FePdSc₄ (P4/mmm) by PET-OMat-S (machine-learned potential) → volume 20 Å³ per atom
SSe₂TeTiW (P3m1) by r2SCAN+rVV10 → volume 22 Å³ per atom
Ga₂Se₂Te (I4₁md), biaxial ε∥ = +0.5%, (100) plane by PBEsol → volume 29 Å³ per atom [measured: unstrained Ga2Se2Te (I41md): volume = 28.26 Å³/atom (diffraction)]
F₃In (R3̄c), biaxial ε∥ = +1.5%, (0001) plane by optB88-vdW → volume 15 Å³ per atom [measured: unstrained F3In (R-3c): volume = 15.19 Å³/atom (diffraction)]
Nb₆Ti₂Zr (C2/m) by PET-OMat-S (machine-learned potential) → volume 19 Å³ per atom
Bi₃In₄SbSn₄ (P4̄3m), at p = 1 GPa by r2SCAN → volume 32 Å³ per atom
IrMnRhV (Pmmm) by PBEsol (remark: doubtful) → volume 13 Å³ per atom
C₂H₆Cl₂SO (P2₁) by PBEsol+D3 → volume 12 Å³ per atom
Au₄Fr₃Rb (Pmmm) by r2SCAN+SOC → volume 39 Å³ per atom
CSi (P4̄m2), biaxial ε∥ = +0.5%, (001) plane by PBEsol → volume 11 Å³ per atom [measured: unstrained CSi (R3m): volume = 10.33 Å³/atom (diffraction)]
Co₃Cu₂Ni₂ (R3m), at p = 9 GPa by PET-OMat-S (machine-learned potential) → volume 11 Å³ per atom
Ba₂NbO₆Tl (R3̄), uniaxial strain ε = +0.8% along [0001] by r2SCAN → volume 15 Å³ per atom